Simulation summary

CeO2 in P42/mnm was studied in DFT (PBEsol), where its average volume per atom equals 15.6 Å³/atom. As measured, CeO2 (Fm-3m) has a volume of 13.19 Å³/atom (295 K, diffraction).
W2CrO9 in Cmmm was studied in PET-OMat-S (machine-learned potential), where its average volume per atom equals 15.1 Å³/atom.
Within PET-OMat-S (machine-learned potential), ordered Si0.5Ge0.25Sn0.25 in P3m1 is found to have an average volume per atom of 24.4 Å³/atom.
Al3P2As in P3m1 (-0.75% uniaxial strain along [0001]) was studied in GFN1-xTB (tight binding), where its average volume per atom equals 21.4 Å³/atom.